- TlAlO2 (R32): r²SCAN magnetization M 0.00 Bohr magnetons per atom
- CaRu2B2 (Fddd): r²SCAN density ρ 6.06 g/cm3, E_coh 5.81 eV per atom, electronic density of states at the Fermi level N(E_F) 0.51 per eV per atom
- orthorhombic rubidium lithium oxide (RbLiO) (Pnma): HSE calculated minimum direct band gap 4.02 eV
- CsKCa2F6 (Imm2): r²SCAN0 cell volume per atom 17.5 Å3/atom
- ZnNi3Fe2O8 (Cm): r²SCAN density ρ 5.69 g/cm3, E_coh 4.79 eV per atom, electronic density of states at the Fermi level N(E_F) 0.172 per eV per atom
- triclinic chromium titanium oxide (CrTiO3) (P-1): r²SCAN+U calculated bandgap energy 1.00 eV
- tetragonal calcium iron oxide (CaFeO2) (P-421m): r²SCAN+U bulk modulus 113 GPa
- orthorhombic Cu3AsS4 (Pmn21): r²SCAN E_form -0.28 eV per atom [expt.: formation enthalpy -172.2 kJ/mol, or -0.2231 eV/atom (powder, 298 K, EMF)]